{"formula": "cubic Y2CoZn", "sg": "Fm-3m, #225", "xc": "PBE", "V/N [A^3/atom]": 20.8}
{"formula": "ScHf9Ir3Si", "sg": "P63/mmc", "xc": "the learned potential PET-MAD (at r2SCAN's structures)", "formation energy predicted by a machine-learning potential [eV/atom]": -0.596, "E − E(mixture or other trial) by ML potential [meV atom⁻¹]": 110, "ML-potential pressure P at the DFT lattice parameters [GPa]": 0.0}
{"formula": "rhombohedral bismuth ferrite", "xc": "a study of an altermagnet's splitting in HSE06 (with r2SCAN's k-mesh correction)", "mean altermagnetic spin-splitting energy calculated with the HSE06 hybrid functional [eV]": 0.057}
{"formula": "cubic GdYH3", "sg": "Fd-3m, #227", "xc": "r2SCAN", "V/N [A^3/atom]": 14.3}
{"formula": "orthorhombic strontium iodide (SrI2)", "sg": "Pnnm, #58", "xc": "vdW-DF3-opt2", "net magnetization [Bohr magnetons per atom]": 0.00}
{"formula": "tetragonal La2LuSi2", "sg": "P4/mbm, #127", "xc": "r2SCAN", "net magnetization [Bohr magnetons per atom]": 0.00}
{"formula": "V3Re3Os2B4", "sg": "Pm", "xc": "r2SCAN", "density [g/cm³]": 14.32, "atomisation energy per atom [eV/atom]": 6.93, "density of states at the Fermi level [per eV per atom]": 0.62}
{"formula": "monoclinic LiInP2Se6", "sg": "C2, #5", "xc": "vdW-DF-cx", "density [g/cm³]": 4.56, "signed distance to the hull of all other phases (positive above) [meV atom⁻¹]": -58}
{"formula": "triclinic copper(II) hexafluorotitanate (CuTiF6)", "sg": "P-1, #2", "xc": "r2SCAN", "formation energy from the elements [eV/atom]": -2.98}
{"formula": "tetragonal NaCuFe2Se4", "sg": "I-4, #82", "xc": "r2SCAN+rVV10", "largest local moment [Bohr magnetons]": 3.44, "magnetization [T]": 0.00, "energy by which FM order is favored over the best competing order [meV per magnetic atom]": -430}
{"formula": "hexagonal CaNi3B2", "sg": "P6/mmm, #191", "xc": "r2SCAN", "net magnetization [Bohr magnetons per atom]": 0.00}
{"formula": "monoclinic Ba2CuReO6", "sg": "C2/c, #15", "case": "spin-unpolarized", "xc": "r2SCAN", "V/N [A^3/atom]": 13.7}
{"formula": "orthorhombic dicobalt nitride (Co2N)", "sg": "Pnnm, #58", "xc": "r2SCAN+rVV10", "density [g/cm³]": 8.05, "signed distance to the hull of all other phases (positive above) [meV atom⁻¹]": 166, "atomisation energy per atom [eV/atom]": 4.78, "density of states at the Fermi level [per eV per atom]": 0.32, "experiment": "density 7.66 g/cm³ (X-ray density)"}
{"formula": "CuO", "sg": "Cccm", "case": "double counting: following, kelvin: 600", "xc": "PBEsol+DMFT at 600 K, paramagnetic", "largest long-time local moment (z component, paramagnetic DMFT) [Bohr magnetons]": 0.8, "maximum instantaneous local moment along a single axis (DMFT) [Bohr magnetons]": 0.94}
{"formula": "cubic ScPt2Cu", "sg": "Fm-3m, #225", "xc": "r2SCAN", "formation energy from the elements [eV/atom]": -0.82}
{"formula": "Mn2BiAs", "sg": "P-6m2", "xc": "r2SCAN", "V/N [A^3/atom]": 21.1}
{"formula": "monoclinic barium orthosilicate (Ba2SiO4)", "sg": "P2_1/m, #11", "xc": "PBE", "calculated energy gap [eV]": 4.35}
{"formula": "wolframite-type magnesium tungstate", "case": "spin-unpolarized", "xc": "r2SCAN", "calculated energy gap [eV]": 3.80, "experiment": "MgWO4 (wolframite, P2/c): band gap 4.06 eV (direct, optical absorption)"}
{"formula": "hexagonal NaSnN", "sg": "P6_3mc, #186", "xc": "r2SCAN", "V/N [A^3/atom]": 17.4, "experiment": "volume 17.44 Å³/atom (220 K, diffraction)"}
{"formula": "orthorhombic Mg2MnO4", "sg": "Cmmm, #65", "xc": "r2SCAN+U", "shear modulus [GPa]": 95, "Young's modulus [GPa]": 231}
{"formula": "tetragonal MnCrSbO6", "sg": "P-42_1m, #113", "xc": "r2SCAN+U", "V/N [A^3/atom]": 10.3}
{"formula": "orthorhombic Hf3Ti2Pt3C", "sg": "Cmcm, #63", "xc": "r2SCAN", "density [g/cm³]": 13.65, "signed distance to the hull of all other phases (positive above) [meV atom⁻¹]": 102, "atomisation energy per atom [eV/atom]": 6.88, "density of states at the Fermi level [per eV per atom]": 0.73}
{"formula": "TlVI3", "sg": "P63/mmc", "xc": "a test of r2SCAN+rVV10's magnetic order (no splitting calculated)", "mean altermagnetic spin-splitting energy calculated with the HSE06 hybrid functional [eV]": 0.000}
{"formula": "CsRbK2Pt2", "sg": "P-3m1", "xc": "r2SCAN+rVV10", "shear modulus [GPa]": 11.1, "Young's modulus [GPa]": 28.2}